orthorhombic MgZn3Se3Te (Amm2, #38) / HSEsol / calculated band-gap energy: 2.09 eV
Ba2MnWO6 (Fm-3m), at 10 GPa / r2SCAN-L / magnetic moment: 0.50 μ_B/atom
CdSb2S4 (R-3m) / PET-MAD-S 1.6+D3(BJ) (machine-learned potential) / B_0: 46 GPa
monoclinic HfZr2STe5 (Cm, #8), under biaxial strain of -0.5% in the (001) plane / rev-vdW-DF2 / N(E) within ~0.2 eV of E_F: 0.260 states/eV per atom / energy relative to the unstrained structure: 0.284 meV atom⁻¹ / mean in-plane normal stress in the tension-positive convention: -0.266 GPa
tetragonal V-Cr-Pt compound VCrPt6 (P4/mmm, #123), +1.5% (001) biaxial strain, out-of-plane dimension fixed / PBEsol+DMFT / maximum PM-phase persistent d-shell moment: 4.011 μ_B / maximum instantaneous local moment of a d shell: 4.151 μ_B
rhombohedral thallium indium fluoride (TlInF6) (R-3, #148), at the lattice parameters of TlGaF6 / DFT-PBEsol / calculated band-gap energy: 2.92 eV
triclinic Be2SnPbPAs3 (P1, #1) / N12 (remark: doubtful: it includes the strain energy of another functional's geometry) / ΔH_f: -0.04 eV per atom
tetragonal beryllium calcium oxide (BeCaO2) (I-42d, #122), under biaxial strain of +1.5% in the (001) plane / DD-PBE0 / calculated direct band gap: 7.459 eV / median of the optical transition energies: 12.62 eV
Hf2Mn4Al3 (P-3m1) / DFT (LDA) / N(E) within ~0.2 eV of E_F: 0.676 states/eV per atom / spin polarisation of the electronic states near the Fermi level: -85.53 % / maximum local spin moment: 1.280 μ_B / MAE per atom (> 0 for easy axis): 0.153 meV atom⁻¹ / magnetocrystalline anisotropy constant K (K > 0 for an easy axis): 1.775 MJ/m³ / orbital moment m_orb of the most strongly magnetic element: 0.022 μ_B
C2HgN2 (I-42d), at 2 GPa / rev-vdW-DF2 (remark: doubtful) / effective mass of electrons: 1.51 mₑ
tetragonal SrLa2Te2F4 (I4/mmm, #139), +1% uniaxial deformation along [001] / HSE12s / calculated direct band gap: 1.314 eV
rhombohedral SbGaO3 (R3m, #160) / MS2 / calculated direct band gap: 3.677 eV
orthorhombic Ag2GeS3 (Cmc21, #36), -2.4% uniaxial deformation along [010] / SOGGA / average volume per atom: 21.1 Å³ per atom [measured: unstrained Ag2GeS3 (Cmc21): volume = 22.06 Å³/atom (diffraction)]
rhombohedral palladium selenide (Pd2Se3) (R-3m, #166), at the lattice parameters of Pd2Te3 / DFT-HSE06 / calculated band-gap energy: 0.00 eV
trigonal thallium plutonium chloride (Tl2PuCl6) (P-3m1, #164) / HISS / magnetic moment: 0.44 μ_B/atom
tetragonal barium niobium oxide (BaNb5O8) (P4/m, #83) / DFT-PBEsol / N(E) within ~0.4 eV of E_F: 0.200 states/eV per atom / Voigt–Reuss–Hill shear modulus: 97.04 GPa / aggregate Young's modulus Y (VRH): 248.2 GPa / elastic tensor component C11: 303.1 GPa / elastic tensor component C12: 132.8 GPa / elastic tensor component C13: 75.71 GPa
tetragonal molybdenum iron boride (P4/mbm, #127) / r2SCAN+SOC / calculated band-gap energy: 0.00 eV
orthorhombic Mn-Ni-Pt-Pd compound MnNi8Pt2Pd (Amm2, #38) / DFT-r2SCAN / ΔH_f: -0.13 eV per atom
monoclinic barium metatantalate (C2/m, #12) / DFT-HSE06 / calculated direct band gap: 5.681 eV / direction-averaged hole mass m_h (harmonic mean): 1.280 mₑ [measured: BaTa2O6 (tetragonal, P4/mbm): band gap = 3.8 eV]
tetragonal zirconium gallium boride (Zr4GaB) (P4/mcc, #124), under 5 GPa pressure / DFT-r2SCAN / ΔV/V: -3.810 %
trigonal Hf2NbSe2Te4 (P3m1, #156), under biaxial strain of +4.5% in the (0001) plane / LDA+SOC / N(E) within ~0.2 eV of E_F: 0.457 states/eV per atom
monoclinic Cu4Al2InBS8 (C2, #5), under biaxial strain of +0.5% in the (001) plane / DFT-r2SCAN / effective mass of electrons: 0.24 mₑ
hexagonal U-Cu-Sn compound UCuSn (P63/mmc, #194), under biaxial strain of +2% in the (0001) plane / DFT-PBEsol / out-of-plane strain normal to (0001): -1.778 %
MgSiO3 (P21/c), +3% biaxial strain in the (100) plane / MACE-MPA-0 (machine-learned potential) / energy relative to the unstrained structure: 6.205 meV atom⁻¹ / mean in-plane normal stress in the tension-positive convention: 3.415 GPa